formula & space group & system & functional & remark & result & measured \\
\hline
selenium monosulfide & C2, monoclinic & C2 ordering, 33% unlike pairs & PBE+D3(BJ) & doubtful & b 4.146 Å; c-axis length 7.309 Å & - \\
CuH2AsO4 & Pna21 & -1.5% uniaxial strain along [010] & PBE & doubtful & b 8.065 Å & - \\
barium tin oxide Ba₃SnO₄ & - & 2D sheet & PBEsol & - & b 7.906 Å; average nearest-neighbor distance 2.323 Å; vertical height h between the lowest and highest atoms 2.244 Å; shortest Sn–neighbor distance in the first coordination shell 2.136 Å; maximum distance from Sn to its first-shell neighbors 2.136 Å & - \\
InGa₇Se₄S₄ & Cm, monoclinic & -2% axial strain in the [010] direction & PBE+D3(BJ) & - & b 3.633 Å; c-axis length 6.459 Å; density 4.655 g/cm^3; average nearest-neighbor distance 2.399 Å; shortest Se–neighbor distance in the first coordination shell 2.436 Å; maximum distance from Se to its first-shell neighbors 2.602 Å & - \\
CuGaF4 & Cmmm & - & PBE+D3(BJ) & doubtful & b 7.279 Å & - \\
Au₂AgSn intermetallic & Amm2, orthorhombic & - & r2SCAN & doubtful & b 6.221 Å; c-axis length 10.48 Å & - \\
SbBN2 & Cmm2 & - & rev-vdW-DF2 & doubtful & b 6.179 Å & - \\
gold sulfide AuS₂ & Fmmm, orthorhombic & - & r²SCAN+rVV10 & doubtful: two programs disagree under rev-vdW-DF2 & b 6.855 Å & - \\
GaAl₅ intermetallic & C2/m, monoclinic & - & PBEsol & doubtful: the k-mesh, or the interpolation on it, may be too coarse & b 2.908 Å; c-axis length 5.596 Å & - \\
KCuH₂O₂ & C2, monoclinic & - & PBEsol & doubtful & b 6.030 Å; shortest H–neighbor distance in the first coordination shell 0.994 Å; maximum distance from H to its first-shell neighbors 0.994 Å & - \\
α-caustic soda & - & initial symmetry P21/m & PBE & doubtful & b 11.56 Å & b = 11.378 Å (294 K, X-ray diffraction, on the paper's own axes) \\
As₄Se₃S₃ & - & 2D sheet & PBE & - & b 11.72 Å; average nearest-neighbor distance 2.333 Å; vertical height h between the lowest and highest atoms 2.764 Å; shortest As–neighbor distance in the first coordination shell 2.279 Å; maximum distance from As to its first-shell neighbors 2.456 Å & - \\